Simulation summary

| Compound | Space group | Case | Theory | Remark | Result | measured |
|---|---|---|---|---|---|---|
| Ba$_{2}$InBSe$_{5}$ | Pmm2, orthorhombic | - | HSE06 | - | calculated minimum vertical gap between the valence and conduction bands 1.87 eV | - |
| CsTl$_{2}$SbF$_{6}$ | P-1, triclinic | - | HSE06 | - | calculated minimum vertical gap between the valence and conduction bands 4.87 eV | - |
| Ba$_{2}$LaBiO$_{6}$ | C2/m, monoclinic | - | HSE06 | - | calculated minimum vertical gap between the valence and conduction bands 3.76 eV | band gap = 1.6 eV (optical absorption) |
| Na$_{3}$CrCl$_{6}$ | P-31c, trigonal | - | r2SCAN+U | - | calculated minimum vertical gap between the valence and conduction bands 3.10 eV | - |
| LiSc2NbO6 | Pmn21 | - | HSE06 | - | calculated minimum vertical gap between the valence and conduction bands 5.00 eV | - |
| Li3TaO4 | Pnma | - | HSE06 | - | calculated minimum vertical gap between the valence and conduction bands 6.67 eV; crystallographic density D$_{x}$ 4.72 g/cm3; energy relative to competing phases 31 meV atom⁻¹ | Li3TaO4 (alloy, Fm-3m): smallest direct gap = 4.95 eV (diffuse reflectance) |
| Cr$_{5}$O$_{12}$ | Pbcn, orthorhombic | - | r2SCAN+U | - | calculated minimum vertical gap between the valence and conduction bands 1.87 eV | - |
| SnO | Cmce | - | HSE06 | - | calculated minimum vertical gap between the valence and conduction bands 2.40 eV | SnO (P4/nmm): smallest direct gap = 2.27 eV |
| CoO$_{2}$ | I-42d, tetragonal | - | r2SCAN+U | - | calculated minimum vertical gap between the valence and conduction bands 1.71 eV | - |
| Co2(PO4)F | I41/amd | - | r2SCAN | - | calculated minimum vertical gap between the valence and conduction bands 1.28 eV | - |
| half-Heusler LiZnP | - | - | r2SCANh | - | calculated minimum vertical gap between the valence and conduction bands 2.71 eV; crystallographic density D$_{x}$ 3.69 g/cm3 | - |
| MnSnN$_{2}$ | Pna2$_{1}$, orthorhombic | - | r2SCAN | - | calculated minimum vertical gap between the valence and conduction bands 0.33 eV | - |
| CsAu$_{3}$O$_{4}$ | Cmmm, orthorhombic | spin-unpolarized | r2SCAN | - | calculated minimum vertical gap between the valence and conduction bands 0.74 eV | - |
| K$_{2}$PdC$_{2}$ | P-3m1, trigonal | - | HSE06 | - | calculated minimum vertical gap between the valence and conduction bands 2.31 eV | smallest direct gap = 2.55 eV (powder, diffuse reflectance) |
| graţianite (Bi$_{2}$MnS$_{4}$) | - | - | r2SCAN | - | calculated minimum vertical gap between the valence and conduction bands 1.52 eV | - |
| Nd$_{2}$Te$_{3}$ | Pnma, orthorhombic | - | HSEsol | 4f levels left out | calculated minimum vertical gap between the valence and conduction bands 0.26 eV | Nd2Te3 (Th3P4 type, I-43d): band gap = 0.6 eV |